Calculated properties

| Compound | Symmetry | Case | Method | Cell volume per atom [A^3/atom] | lab value |
|---|---|---|---|---|---|
| Mg2Y2Rh4SnSi3 | #12 | P-1 chemical order, 46% hetero-pairs | r2SCAN | 17.6 | - |
| Ta2Ir | I4/mmm | - | MS2 | 16.5 | - |
| yttrium orthoaluminate perovskite | - | +1% (001) biaxial strain | HSE06 | 10.3 | unstrained YAlO3 (P63/mmc): volume 12.34 Å³/atom (diffraction) |
| SrPbSe2 | #123 | - | PBEsol | 29.2 | - |
| NiSn4 | #152 | - | HSE06 | 22.7 | - |
| tetragonal CHN | #107 | at 1 GPa | HSE06+D3 | 12.3 | - |
| LuPd4 | #87 | - | PBEsol | 16.0 | - |
| MgCd4S3Te2 | #160 | - | r2SCAN | 28.8 | - |
| Ti4CrFe3 | P4/mmm | - | PET-OMat-S (machine-learned potential) | 13.2 | - |
| Ta2NbIr3Ga3 | Amm2 | Amm2 order with 67% unlike pairs | r2SCAN | 15.5 | - |
| CaF2 | Fm-3m | +1.5% biaxial strain in the (110) plane | LDA | 13.1 | unstrained CaF2 (Fm-3m): volume 13.58 Å³/atom (diffraction) |
| barium iron tantalate | #225 | parallel spin alignment | LDA+U | 12.8 | - |